Computed values

According to PBE, Co2Si (space group Fm-3m) has an electronic DOS in a window of about ±0.2 eV centered on the Fermi energy of 1.420 states/eV per atom, an average band velocity magnitude at E_F of 2.967 10⁵ m/s, a spin polarization P close to the Fermi level of -42.41 %, a maximum local spin moment of 0.290 μ_B, an intraband plasma frequency ω_p (isotropic average) of 6.038 eV and a directionally averaged resistivity–mean free path product of 5.138 10⁻¹⁶ Ω m².
According to MEAM (force field), orthorhombic Ni3Pd (space group Pmmn) has an elastic-constant Debye temperature T_D of 405.9 K.
At the optB88-vdW level, SnSi2 (space group I4/mmm) (remark: doubtful: it relaxed to a cell whose proportions differ from the given one's by over 8%) shows a cell volume per atom of 23.0 Å³/atom.
At the PBEsol level, cubic ordered Rb4Sn0.5Ge0.5S4 (space group F-43m) (uniaxially strained by +0.5% along [001]) shows a theoretical density of 3.225 g/cm3, a mean nearest-neighbour distance of 2.754 Å, a minimum first-shell distance around Sn of 2.406 Å, a maximum distance from Sn to its first-shell neighbors of 2.406 Å and an average lateral strain of -0.108 %.
According to GFN1-xTB (tight binding), CuPt-ordered InP0.5As0.5 (under biaxial strain of +2% in the (0001) plane) has a cell volume per atom of 27.8 Å³/atom.
At the PBEsol level, cubic TiPd2Hg (space group Fm-3m) shows an electronic DOS in a window of about ±0.2 eV centered on the Fermi energy of 0.855 states/eV per atom and an average band velocity magnitude at E_F of 3.536 10⁵ m/s.
At the HSE06@PBE level, orthorhombic ordered InP0.875As0.125 (space group Fmm2) shows a calculated band gap E_g of 1.18 eV.
At the MACE-MPA-0 (machine-learned potential) level, tetragonal NbO2 (space group I4_1/amd) shows an enthalpy of formation of -2.60 eV/atom. In experiments on NbO2 (I41/a), the formation enthalpy is -795 kJ/mol, or -2.747 eV/atom (298 K).
According to PBEsol, hexagonal CrNiAs (space group P-62m) (+4.5% shear, axes [11-20] and [1-100]) has a total magnetic moment per atom of 0.93 μB per atom. When unstrained CrNiAs (P-62m) is measured, the saturation moment per atom is 0.3713 μB (powder, 4.2 K, SQUID magnetometry).
According to LDA, orthorhombic BaSrTiSnO6 (space group Pmmm) (under biaxial strain of +2.4% in the (100) plane, other dimensions fixed) has an electron band mass of 0.39 m_0.
At the PBEsol level, rhombohedral ordered Mg0.25Zn0.75S0.75Se0.25 (space group R3m) (uniaxially strained by +0.5% along [1-100]) shows an electron band mass of 0.16 m_0.
According to PBE, fct CoPt has an enthalpy of formation of -0.09 eV/atom.